DFT results

## rubidium sodium rhodium fluoride (Rb2NaRhF6) (No. 225)
r²SCAN results
density: 4.507 g/cm³
mean distance to the nearest neighbour: 2.217 Å
lattice constant a: 8.460 Å
mean distance from the Rb site to its 12 nearest neighbours: 2.994 Å
lab value: density = 4.42 g/cm³ (elpasolite, powder), a = 8.492 Å (diffraction)

## B2 YZn (Pm-3m), +3% uniaxial strain along [001]
r²SCAN results
lowest optical phonon at the zone centre (negative if imaginary): 144.3 cm⁻¹
resistivity from phonons at 300 K (in the basal plane): 48.33 μΩ cm
resistivity from phonons at 300 K (along c): 34.79 μΩ cm
electron-phonon coupling constant λ: 0.590
electrons' mean free path at 300 K: 3.017 nm
lab value: unstrained YZn (β' (ordered beta-brass type), Pm-3m): resistivity = 30 μΩ cm (single crystal, 298 K, approximate value)

## sodium lithium iodide (NaLi3I4) (No. 221)
PBE results
static dielectric constant: 55.2

## Ag-Cu-Al compound AgCuAl (No. 216)
PBEsol results
bulk modulus: 101 GPa

## yttrium gallium nitride (YGaN2) (No. 122)
LDA results
lowest optical phonon at the zone centre (negative if imaginary): 172.2 cm⁻¹

## TaAlCN (No. 156)
optB86b-vdW results
volume: 12.6 Å³ per atom

## scandium indium nitride (Sc3InN4) (No. 139)
PBEsol results
remark: doubtful
lowest optical phonon at the zone centre (negative if imaginary): 169.1 cm⁻¹
mean Grüneisen parameter at 300 K: 1.882

## SnSi3 (P-4m2)
HSE06 results
calculated band gap: 0.75 eV

## D022 vanadium trialuminide
LDA results
volume: 14.1 Å³ per atom

## indium gallium phosphide (In2GaP3) (No. 119)
PBE results
formation energy: -0.28 eV per atom

## gallium aluminum nitride (GaAl2N3) (No. 139), biaxial ε_∥ = -0.75%, (100) plane
r²SCAN results
hole mass (harmonic mean over directions): 0.724 m_e
energy relative to the unstrained cell: 2.092 meV/atom
mean in-plane stress, positive in tension: -5.150 GPa

## indium phosphide, biaxial ε_∥ = -2%, (110) plane
vdW-DF-cx results
volume: 25.0 Å³ per atom
lab value: unstrained InP (F-43m): volume = 25.41 Å³/atom (diffraction)

## cadmium magnesium sulfide (Cd2MgS3) (No. 44)
PBEsol results
calculated smallest direct gap: 1.676 eV

## C54 titanium disilicide (No. 70), external pressure of 4 GPa
PBEsol results
lattice constant a: 4.717 Å
lattice constant b: 8.098 Å
lattice constant c: 8.451 Å
density: 4.281 g/cm³
mean distance to the nearest neighbour: 2.506 Å
shortest distance from Ti to its first shell of neighbours: 2.519 Å
lab value: TiSi2 (Fddd): a = 4.8, b = 8.268, c = 8.552 Å (diffraction, on the paper's own axes); TiSi2 (orthorhombic, Fddd) at ambient pressure: density = 3.9 g/cm³

## zinc-blende GaSb (F-43m), -3.6% biaxial strain in the (001) plane, other dimensions held
AM05 results
calculated band gap: 0.47 eV
lab value: unstrained GaSb (cubic, F-43m): band gap = 0.7 eV (300 K)

## rock salt lanthanum monotelluride
WC results
density of states within about 0.2 eV of the Fermi level: 0.694 states/eV per atom
mean Fermi velocity: 6.371 10⁵ m/s